[PBE+D3(BJ)] monoclinic BiSbSe₂Te (P2/m, monoclinic), phosphorus replacing selenium (P_Se) (next to 1 Bi and 2 Sb), dopant: P, 6.25%: lattice constant a = 7.223 Å, lattice constant b = 4.137 Å, lattice constant c = 9.891 Å, mean distance from the doped site to its 3 nearest neighbours = 2.687 Å, change in volume per atom = -1.049 %
[optB86b-vdW] Co4Cu3Ag (P-6m2) (remark: doubtful: it includes the strain energy of another functional's geometry): energy of mixing from CoAg and CoCu in the P-6m2 structure = 24.09 meV/atom
[r²SCAN] TaVC2 (P4/mmm), (110) surface, 6.5 Å film: density of states within about 0.2 eV of the Fermi level = 0.603 states/eV per atom
[GGA-PBE] trigonal HfSiC₂(112̄0) surface (P3m1, trigonal), 8.3 Å slab: ionization potential = 3.62 eV
[GGA-PBE] ε-triiron nitride: density of states within about 0.4 eV of the Fermi level = 0.862 states/eV per atom, spin polarisation near the Fermi level = -43.56 %, largest spin moment on one atom = 2.081 μB [experiment: ordered moment = 2.2 μB (powder, for Fe, 4.2 K, time-of-flight neutron diffraction)]
[GGA-PBEsol] hexagonal Mo₃InTe₃(0001) surface (P6₃/m, hexagonal), 11.5 Å slab (remark: doubtful: it includes the strain energy of another functional's geometry): surface energy = 0.90 J/m2
[GGA-PBEsol] CrTaO4 (Cmmm): magnetic moment = 0.50 μB/atom
[GGA-PBE] orthorhombic In₅P₄As(100) surface (Imm2, orthorhombic), 8.5 Å slab: surface energy = 0.56 J/m2
[r²SCAN] orthorhombic Ge₂SSe (Pmn2₁, orthorhombic), neutral antisite germanium on the selenium sublattice (Ge_Se), 32-atom supercell, referenced to the pure elements (remark: doubtful: it includes the strain energy of another functional's geometry): formation energy = 2.26 eV
[GGA-PBEsol] W2Mo5 (C2/m): density of states within about 0.2 eV of the Fermi level = 0.572 states/eV per atom
[BLYP] rock-salt ScBi (Fm-3m): volume = 29.0 Å³/atom
[GGA-PBE] trigonal W₂SeTe₃ (P3m1, trigonal), iodine replacing tellurium (I_Te) (site 3 of 3), 1 out of 12: computed widest gap near the Fermi level = 0.470 eV, computed gap between filled and empty levels = 0.000 eV